DFT results

formula, space group, method, calculated band gap [eV], expt.
titanium dioxide, C2/m, r²SCANh, 3.97, TiO2 (TiO2(B)): band gap = 3.0 eV (n-type)
MoW2Se6, P63/mcm, HSE06, 1.58, -
Ba2BiSbO6, C2/m, HSE06, 2.79, -
CdYCsS3, Cmcm, HSE06, 3.77, -
Al8Sc2Mg3Te8S10, R-3m, HSE06+D3, 2.71, -
LiCsO, P21/c, HSE06, 3.95, -
LiGa5S8, C2, HSE06, 2.84, -
K2Zn3H8, P21/c, DD-r²SCANH with spin-orbit coupling, 6.10, -
Sn2HfLa2Pb6Te13, P-1, r²SCAN+rVV10, 1.22, -
Cu2MgSiSe4, Pmn21, HSE06, 2.15, -
Mo4Cu2O13, P-1, HSE06, 1.61, -
CuAu-ordered Ga0.5Al0.5N, -, HSE06, 4.18, -
Fe2NiGa, F-43m, r2SCAN, 0.00, -
silver aluminum telluride, I-42d, HSE06 with spin-orbit coupling, 1.91, band gap = 2.35 eV (chalcopyrite)
chalcopyrite copper indium sulfide, I-42d, an optimally tuned hybrid with spin-orbit coupling, 1.29, band gap = 1.5 eV (optical absorption and thermoreflectance)
MgAl2O4, P4122, GW (G0W0@r²SCAN), 8.70, -